DFT results

## Sn2CuCo (space group #164)
PBEsol results
elastic constant C13: 81.44 GPa
elastic constant C33: 192.3 GPa
elastic constant C44: 69.97 GPa
Poisson's ratio (Hill average): 0.318
longitudinal speed of sound in a polycrystal: 4.543 km/s
transverse speed of sound in a polycrystal: 2.349 km/s

## Ga6Te4SeS (space group #8)
PBE+D3(BJ) results
hole mass (harmonic mean over directions): 0.350 m_e
energy of mixing from Ga3Te2Se and Ga3Te2S in the C2/m structure: 0.549 meV/atom

## GeSb2Te4 (space group #160), 2D sheet, 1-layer
rev-vdW-DF2 results
remark: doubtful
electron affinity: 4.93 eV

## CsRb2Sn3Br9 (space group P-3m1)
HSE06@PBE results
calculated band gap: 1.03 eV

## LaSO(110) surface (space group #64), film thickness 10.9 Å
PET-MAD-S 1.6+D3(BJ) (machine-learned potential) results
surface energy: 1.16 J/m²

## Mg4Se3S (space group Pm-3m)
PBE results
static permittivity: 23.1

## PbSiCS (space group #160), 2D sheet, N = 2 layers
PBE+D3(BJ) results
hole mass (harmonic mean over directions): 0.457 m_e

## MoW3O12 (space group Im-3m)
PBE results
remark: doubtful
mean electron mass: 0.23 electron masses

## Cd3Hg2Se5 (space group I-4m2), (100) surface, 8.7 Å film
Stillinger-Weber (force field) results
surface energy: 0.68 J/m²

## Mo2WSi6, (001)-cut slab, ~10 Å thick ({100} of the parent tetragonal lattice), outermost Mo replaced by Ti
AM05 results
work function: 4.04 eV

## TiMn2O4 spinel (space group #227)
PBEsol results
remark: not the ground state; doubtful: the gap is so narrow that the bands may be crossed or inverted
calculated band gap: 0.05 eV

## WNbTaC3 (space group #44)
PET-MAD-S 1.6 (machine-learned potential) results
remark: without LO-TO splitting
top optical phonon: 614 cm⁻¹

## CuNd2O4 (space group #139)
PBEsol results
density of states within about 0.2 eV of the Fermi level: 1.686 states/eV per atom
spin polarisation near the Fermi level: 95.46 %
largest spin moment on one atom: 2.750 μB
experiment: ordered moment = 1.3 μB (for Nd, 0.4 K, neutron diffraction)

## AlMn2Sb(001) surface (space group #4), film thickness 14.8 Å
r2SCAN results
remark: doubtful: it includes the strain energy of another functional's geometry
surface energy: 0.57 J/m²

## CuAgAs2S2 (space group #31)
PBE results
lattice constant a: 3.890 Å
lattice constant b: 11.88 Å
lattice constant c: 5.697 Å

## orthorhombic CaF2(010) surface, film thickness 7.1 Å
PBEsol results
calculated band gap: 6.68 eV
experiment: bulk CaF2 (Fm-3m): band gap = 12.1 eV